| crystal | space group | theory | calculated band gap [eV] | measured |
|---|---|---|---|---|
| KSCN | Pmn21 | r2SCAN meta-GGA | 4.84 | - |
| CsYCdSe3 | #63 | HSE06 hybrid DFT | 3.14 | optical gap 2.54 eV (for light along the 11.1 Å axis, at an unstated temperature, by optical absorption, on a single crystal) |